Calculated properties

Calculations on rhombohedral ordered Sn0.25Si0.25Ge0.5 (space group R3m) with DFT-PBEsol yield a cell parameter a of 4.116 angstrom, a unit-cell parameter c of 20.25 angstrom, a ρ of 4.896 g cm⁻³, an average nearest-neighbor distance of 2.459 angstrom and a minimum interatomic distance excluding H atoms of 2.388 angstrom.
With DFT-PBEsol, we obtain for Si_P (site 2 of 4) in monoclinic Ca2SnP2Cl2 (space group Pm) (25% Si-doped) a cell parameter a of 7.434 angstrom, a cell length b of 3.905 angstrom, a unit-cell parameter c of 12.55 angstrom, a mean distance between the dopant and the closest atom of 2.500 angstrom and a relative change in volume per atom of 0.615 %.
With DFT-PBEsol, we obtain for rhombohedral TlAlSSe (space group R3m) a cell parameter a of 3.653 angstrom and a unit-cell parameter c of 22.60 angstrom.
Calculations on In2GaAs3 (space group Cm) with DFT-PBE yield a cell parameter a of 15.86 angstrom, a cell length b of 4.258 angstrom and a unit-cell parameter c of 10.18 angstrom.
Calculations on cubic BaMoO3 with DFT-PBEsol yield a cell parameter a of 4.011 angstrom. In the lab, it shows a = 4.041 Å (cubic perovskite, 300 K, powder XRD).
Calculations on Ga substituting for Cd (next to 6 Se) in Cd2SnSSe2 (space group P3m1) (25% Ga) with DFT-r2SCAN yield a cell parameter a of 4.020 angstrom, a unit-cell parameter c of 9.887 angstrom, an average nearest-neighbor distance at the 6-coordinate dopant site of 2.794 angstrom and a relative change in volume per atom of -1.698 %.
Calculations on Ga_Sn in trigonal TiSnTe4 (space group P3m1) (1 out of 4) with PBE+D3(BJ) yield a cell parameter a of 3.886 angstrom, a unit-cell parameter c of 12.81 angstrom, an average nearest-neighbor distance at the 6-coordinate dopant site of 2.800 angstrom and a relative change in volume per atom of -1.881 %.
Calculations on Zn substituting for Ni in Ni (space group Fm-3m) (12.5% Zn) with DFT (LDA) yield a cell parameter a of 3.450 angstrom, an average nearest-neighbor distance at the 12-coordinate dopant site of 2.440 angstrom and a relative change in volume per atom of 2.171 %.
Calculations on PdTe2 (space group P-3m1) with DFT-PBEsol yield a cell parameter a of 4.035 angstrom, a unit-cell parameter c of 5.087 angstrom, a ρ of 8.370 g cm⁻³, an average nearest-neighbor distance of 2.697 angstrom and a minimum interatomic distance of 2.697 angstrom. In experiments on it, a = 4.03, c = 5.12 Å (CdI2 type (C6)) and the density is 8.3 g/cm³ (Cd(OH)2 (C6) type, single crystal, X-ray density).
With DFT-r2SCAN, we obtain for orthorhombic Ba2CoO4 (space group Pnma) (remark: not the ground state) a cell parameter a of 7.632 angstrom, a cell length b of 5.874 angstrom and a unit-cell parameter c of 10.49 angstrom. In experiments on it, a = 7.65, b = 5.85, c = 10.337 Å (diffraction, on the paper's own axes).
Calculations on orthorhombic TiMoSi2 (space group Pmn21) with DFT-r2SCAN yield a cell parameter a of 3.941 angstrom, a cell length b of 6.053 angstrom, a unit-cell parameter c of 4.837 angstrom, a ρ of 5.756 g cm⁻³, an average nearest-neighbor distance of 2.508 angstrom and a minimum interatomic distance of 2.487 angstrom.
With DFT (LDA), we obtain for orthorhombic BaCl2 (space group Pnma) a cell parameter a of 7.630 angstrom, a cell length b of 4.589 angstrom, a unit-cell parameter c of 9.221 angstrom, a ρ of 4.284 g cm⁻³, an average nearest-neighbor distance of 3.043 angstrom and an avg. distance from Cl to its 12 NNs of 3.433 angstrom. In the lab, it shows a = 7.865, b = 4.731, c = 9.421 Å (quoted from Brackett et al., on the paper's own axes) and a density of 3.9 g/cm³ (298 K).
Calculations on Nowotny–Juza LiZnP with DFT-PBE yield a cell parameter a of 5.747 angstrom, a ρ of 3.614 g cm⁻³, an average nearest-neighbor distance of 2.489 angstrom and a minimum interatomic distance of 2.489 angstrom. As measured, LiZnP (F-43m) has a = 5.751 Å (powder, X-ray diffraction).
With DFT-PBE, we obtain for tetragonal ordered AlP0.8As0.2 (space group I-4) a cell parameter a of 8.773 angstrom and a unit-cell parameter c of 5.549 angstrom.
Calculations on O_N (site 2 of 2) in β-Ge3N4 (space group P63/m) (1 out of 16) with DFT-PBEsol yield a cell parameter a of 8.092 angstrom, a unit-cell parameter c of 3.109 angstrom, an average nearest-neighbor distance at the 3-coordinate dopant site of 1.918 angstrom and a relative change in volume per atom of 1.751 %.
With PBE+D3(BJ), we obtain for monoclinic HfZr3S2Se6 (space group Pm) a cell parameter a of 6.411 angstrom, a cell length b of 3.707 angstrom and a unit-cell parameter c of 11.98 angstrom.